At the revPBE level, CoF₃ (R3̄c) shows a DOS near EF (about ±0.2 eV) of 0.804 states/eV per atom, a spin polarisation in the vicinity of the Fermi level of -53.71 % and a maximum site-projected spin moment of 1.895 Bohr magnetons. When it is measured, the ordered moment is 4.4 μB (rhombohedral VF3 type, for Co, neutron diffraction).
According to PBE+D3(BJ), Ti₃Se₄Te₂ (P3̄m1) (lattice fixed to that of Hf₃Se₄Te₂) (remark: doubtful) has a DOS near EF (about ±0.2 eV) of 0.397 states/eV per atom.
According to PW91, a 2D sheet of Ge₂WCrTe₆ (biaxial strain ε∥ = +4.8%) has a DOS near EF (about ±0.2 eV) of 0.761 states/eV per atom, a spin polarisation in the vicinity of the Fermi level of 9.26 % and a maximum site-projected spin moment of 3.072 Bohr magnetons.
At the PBEsol level, cubic SrRuO₃ (Pm3̄m) shows a DOS near EF (about ±0.2 eV) of 0.594 states/eV per atom, a spin polarisation in the vicinity of the Fermi level of 8.92 % and a maximum site-projected spin moment of 0.729 Bohr magnetons. As measured, SrRuO3 (Pnma) has an ordered moment of 1.4 μB (for Ru, neutron powder diffraction).